| compound | space group | system | method | remark | result | experimental value |
|---|---|---|---|---|---|---|
| inverse perovskite PbCa₃O | - | - | DFT-LDA | - | B0 64 GPa | - |
| ordered Cd₀.₅Zn₀.₅S | No. 156 | -3.6% uniaxial strain along [1-100] | PET-OMat-S (machine-learned potential) | - | strain energy per atom 5.656 meV per atom; σ_uniaxial (tensile > 0) -2.110 GPa | - |
| ZrHgY₂O₆ | No. 14 | - | MACE-MPA-0+D3(BJ) (machine-learned potential) | without LO-TO splitting | highest-frequency Γ mode without LO–TO splitting 671 cm-1 | - |
| ordered NbAs₀.₂₅P₀.₇₅ | No. 5 | +2.4% biaxial strain in the (001) plane | PET-OMat-S (machine-learned potential) | - | strain energy per atom 21.91 meV per atom; half-trace of the in-plane stress tensor (compression negative) 8.332 GPa | - |
| PbSb₂S₂Te₂ | No. 160 | - | HSE06 hybrid DFT | - | theoretical min. direct gap 0.160 eV | - |
| rock-salt HfN | - | - | DFT-LDA | - | c44 130.4 GPa; Poisson's ratio (Voigt–Reuss–Hill average) 0.255; polycrystalline longitudinal sound velocity 6.174 km/s; aggregate shear-wave velocity VS 3.540 km/s; Debye temperature derived from elastic moduli 524.0 K | C44 = 150 GPa (295 K, neutron scattering), Poisson's ratio = 0.25 (cubic), Debye temperature = 421 K (B1, calorimetric, computed per mole of metal atoms only, low-temperature specific heat) |
| NaS₂ | No. 122 | - | PET-OMAD-S (machine-learned potential) | doubtful: it includes the strain energy of another functional's geometry | E_f -0.61 eV per atom | formation enthalpy = -49.2 kcal/mol (298 K) |
| ordered Sn₀.₂₅Ge₀.₇₅ | No. 156 | - | DFT (PBEsol) | - | E_f 0.05 eV per atom | - |
| ordered Mg₀.₂Zn₀.₈O | No. 156 | +1% biaxial strain in the (0001) plane | rigid-ion Morse (force field) | - | atomic volume 11.8 Å³/atom | - |
| ordered Ga₀.₅Al₀.₅As | No. 156 | - | DFT (PBE) | - | average electron effective mass 0.06 m₀ | - |
| NaLiAs2Se4 | Cm | - | DFT (PBEsol) | - | a 5.587 Å; unit-cell parameter b 5.482 Å; unit-cell parameter c 11.70 Å; calculated density 4.603 g cm⁻³; average distance from each atom to its closest neighbor 2.471 Å; angle between the a and c axes of the conventional cell 93.83 ° | - |
| AlBN₂ | No. 156 | -3% biaxial strain in the (0001) plane | DFT (PBEsol) | - | static dielectric constant 9.5 | - |
| Ga₂SrSe₄ | No. 66 | +2.4% biaxial strain in the (010) plane | HSE06@PBE | - | theoretical min. direct gap 2.938 eV | - |
| HfSiC₂ | No. 160 | - | PET-OMAD-S+D3(BJ) (machine-learned potential) | - | lowest zone-centre optic mode frequency (negative when imaginary) 126.4 cm-1 | - |
| SnGe | P63/mmc | - | DFT (PBE) | - | atomic volume 25.2 Å³/atom | - |
| SbB₇P₈ | No. 25 | - | GFN1-xTB (tight binding) | - | density of states within about 0.4 eV of the Fermi energy 0.176 states/eV per atom | - |